1. CoAsTe(001) (space group P2<sub>1</sub>3, cubic), 11.8 Å slab: DFT-PBEsol electron affinity 4.59 eV
2. RbGeF<sub>2</sub>Cl(010) (space group P2<sub>1</sub>/m, monoclinic), 15.0 Å slab: DFT (r2SCAN) electron affinity 2.16 eV
3. Nb<sub>3</sub>S<sub>4</sub> (space group P6<sub>3</sub>/m, hexagonal), point defect Br<sub>S</sub> (6-fold site), substitution level 1/16: rSCAN density of states within about 0.4 eV of the Fermi level 0.400 states/eV per atom
4. Ir4Co (space group I4/m), (110) surface, 8.4 Å film: DFT (r2SCAN) density of states within about 0.2 eV of the Fermi level 1.108 states/eV per atom, spin polarisation near the Fermi level -27.88 %, largest spin moment on one atom 1.882 μB
5. AlCu<sub>2</sub>Ti (space group P6<sub>3</sub>/mmc, hexagonal): EAM (force field) volume 15.5 Å³ per atom [measured: AlCu2Ti (Fm-3m): volume = 13.66 Å³/atom (diffraction)]
6. Cu<sub>8</sub>Si(100) (space group I4/mmm, tetragonal), 3.8 Å slab: DFT-PBEsol work function 4.30 eV
7. Bi<sub>4</sub>Sn<sub>2</sub>In<sub>5</sub> (space group P2/m, monoclinic): hybrid DFT (HSE06) computed band gap 0.00 eV
8. Pd<sub>2</sub>CoFe (space group I4/mmm, tetragonal), neutral point defect V<sub>Pd</sub>, 32 atoms per supercell: DFT (r2SCAN) density of states within about 0.4 eV of the Fermi level 0.562 states/eV per atom, spin polarisation near the Fermi level -53.91 %, net spin moment of the cell 47.28 μB, largest spin moment on one atom 3.379 μB
9. gallium arsenate (GaAsO<sub>4</sub>) (space group C222<sub>1</sub>, orthorhombic), (110) facet, 10.0 Å slab: DFT (LDA) ionization potential 8.32 eV
10. Ti<sub>8</sub>C<sub>5</sub> (space group R-3m, rhombohedral), point defect Sn<sub>Ti</sub> (3-fold site), substitution level 1/16: DFT-PBEsol density of states within about 0.4 eV of the Fermi level 0.471 states/eV per atom
11. Au<sub>4</sub>Tl<sub>2</sub>S<sub>3</sub> (space group Pmmn, orthorhombic), neutral point defect H<sub>i</sub>, relative to the pure elements, supercell of 36 atoms: r2SCAN+rVV10 formation energy 1.53 eV
12. Fe<sub>3</sub>Ta<sub>2</sub>La(110) (space group P4/mmm, tetragonal), 4.3 Å slab: hybrid DFT (HSE06) work function 3.44 eV
13. GaCaLiN<sub>2</sub> (space group P2<sub>1</sub>/c, monoclinic): DFT (r2SCAN) volume 11.7 Å³ per atom
14. Bi<sub>2</sub>CoTi<sub>4</sub>(101) (space group I4/mcm, tetragonal), 10.9 Å slab: hybrid DFT (HSE06) density of states within about 0.2 eV of the Fermi level 0.482 states/eV per atom
15. zinc metavanadate (ZnV<sub>2</sub>O<sub>6</sub>) (space group Amm2, orthorhombic), neutral point defect He<sub>i</sub>, 36 atoms per supercell: DFT (r2SCAN) largest shift of a host atom 0.083 Å
16. PdY<sub>2</sub>As<sub>2</sub>(10-10) (space group P6<sub>3</sub>mc, hexagonal), 14.7 Å slab: DFT-PBEsol work function 3.53 eV
17. CrMnTiO<sub>6</sub> (space group P312, trigonal): DFT (LDA) (remark: not the ground state) density of states within about 0.4 eV of the Fermi level 0.415 states/eV per atom, spin polarisation near the Fermi level 67.36 %, largest spin moment on one atom 2.315 μB
18. VCrTlI<sub>6</sub>(11-20) (space group P312, trigonal), 7.1 Å slab: HISS electron affinity 4.77 eV
19. MoTaN(010) (space group Cm, monoclinic), 5.9 Å slab: r2SCAN+D3(BJ) computed band gap 0.00 eV
20. VTi<sub>2</sub>C<sub>2</sub> (space group C2/m, monoclinic): DFT-PBEsol (remark: without LO-TO splitting) highest zone-center phonon frequency 714 cm⁻¹
21. AuPt<sub>12</sub>Sb<sub>3</sub> (space group P4/mmm, tetragonal), neutral point defect V<sub>Pt</sub> (site 1 of 5), 32 atoms per supercell: r2SCAN+SOC density of states within about 0.4 eV of the Fermi level 0.455 states/eV per atom
22. Ga<sub>4</sub>ZnAs<sub>4</sub>S(11-20) (space group R3m, rhombohedral), 4.0 Å slab: HISS+SOC computed smallest direct gap 2.736 eV
23. TiRu4Ge3 (space group I4/mmm), (100) surface, 4.2 Å film: hybrid DFT (HSE06) work function 4.69 eV
24. IrB (space group P-6m2), (11-20) surface, 13.6 Å film: optB86b-vdW work function 5.56 eV